DFT results

Measurements on Fe (Im-3m) find a mean surface energy of 1.95 J/m². With PET-OMat-S (machine-learned potential), we obtain for a (0 0 1)-oriented bcc Fe surface (d_slab = 10.1 Å) a surface energy per unit area of 2.7 J m⁻².
Calculations on the (100) surface of LiP5 in Pna21 (15.7 Å film) with PBE yield an IP of 4.6 eV.
With r2SCAN+rVV10, we obtain for the point defect Al_i (q = 0) in monoclinic Li3AlGa2S3Se3 in No. 8 (36-atom cell, chemical potentials of the pure elements) (remark: doubtful: this method may have relaxed the cell to another structure than the given one) a defect formation energy of 1.3 eV.
With r2SCAN+D3(BJ), we obtain for the point defect P_S in hexagonal TaMoS2Se2 in No. 187 (sublattice concentration 1/8) a ΔE_sub of 2.2 eV.
Calculations on the point defect V_O (q = 0) (4-fold site) in monoclinic LiGaSiO4 in No. 12 (28-atom cell, chemical potentials of the pure elements) with PBEsol yield a defect formation energy of 5.2 eV.
Calculations on tetragonal ordered PbZr0.5Ti0.5O3 in No. 99 with PBE yield a theoretical widest band gap in the vicinity of the Fermi level of 2.462 eV and a theoretical ε(lowest unoccupied) − ε(highest occupied) of 2.462 eV.
With PBE+D3(BJ), we obtain for ZnCd3Cl6Br2 in P3m1 an E_f of -1.2 eV/atom.
With PBEsol, we obtain for trigonal ScAgGe in No. 157 a density of electronic states g(E) within roughly 0.4 eV on either side of the Fermi level of 0.249 states/eV per atom.
In experiments on Bi2Se3 (tetradymite-type, 2 quintuple layers, R-3m), the optical gap is 0.8 eV (few layers, film, 2 layers, optical absorption). With optB88-vdW, we obtain for a 2D slab of guanajuatite (Bi2Se3) (1L nanosheet) a theoretical lowest direct band-gap energy E_dir of 1.306 eV.
Calculations on the point defect Sb_Al (q = 0) in orthorhombic In3AlN3Sb in No. 25 (supercell of 32 atoms) with PBEsol yield a density of electronic states g(E) within roughly 0.4 eV on either side of the Fermi level of 0.150 states/eV per atom.
Calculations on the point defect Zn_Al in cubic RuCuAl in No. 216 (sublattice concentration 1/8) with PBE yield a ΔE_sub of 0.9 eV.
With PBE, we obtain for Al2PAs in P3m1 (under +1.2% of biaxial strain in the (0001) plane) a unit-cell edge length a of 4.011 angstrom and a c lattice constant of 6.478 angstrom.